First-principles data

When InGeTe3 [P-31m, #162] is calculated with r²SCAN, the shear modulus is 12 GPa and the modulus of elasticity is 29 GPa.

We ran r²SCAN+rVV10 on ZnInAsSe [R3m, #160] and found that its density ρ is 5.44 g cm⁻³, its formation energy ΔEcp relative to the most competing phases is 49 meV per atom and its E_coh is 3.06 eV atom⁻¹.

When Fe on Sn's site in Be2SnGeAs4 [I-4] is calculated with r²SCAN, against HSE06's band edges, the acceptor energy level EA measured from the top of the valence band is 0.11 eV and the distance of the deepest charge transition level from the closer band edge is 0.30 eV.

We ran HSE06 on defect chalcopyrite cadmium gallium selenide and found that its calculated smallest direct gap is 2.44 eV and its calculated electronic band gap Eg with SOC included is 2.29 eV. In experiments on CdGa2Se4 (I-4), the smallest direct gap is 2.32 eV (thiogallate, 300 K, allowed transition, optical) and the band gap is 2.43 eV (single crystal, photoelectric measurements).

When the (0001) surface of LiPd [P-6m2] is calculated with r²SCAN, the E_surf is 0.99 J/m2.

We ran r²SCAN on Cs2Sn2O3 [I2_13, #199] and found that its E_form is -1.57 eV atom⁻¹.

When the (10-1) surface plane of Ti4Ta2C5 [C2/m, #12] is calculated with r²SCAN, the vacuum work function is 3.76 eV.

We ran HSE06 on Lu17PtAl6O36 [P1, #1] and found that its calculated VBM–CBM gap is 2.58 eV.

When Sr2NiMoO6 (strontium nickel molybdate) [C2/m, #12] is calculated with HSE06, the V/N is 12.1 Å^3/atom. Measurements on Sr2NiMoO6 (I4/m) find a volume of 12.16 Å³/atom (diffraction).

We ran r²SCAN on the (311) surface plane of AgRh2S4 [Fd-3m, #227] and found that its E_surf is 0.82 J/m2.

When the (110) surface plane of MgHgSn2P4 [I-4, #82] is calculated with r²SCAN+rVV10, the ionisation potential from a semi-local functional is 5.47 eV and the semilocal EA is 4.48 eV.

When Cu4Ge [I4/m] is calculated with OFR2, the V/N is 12.0 Å^3/atom.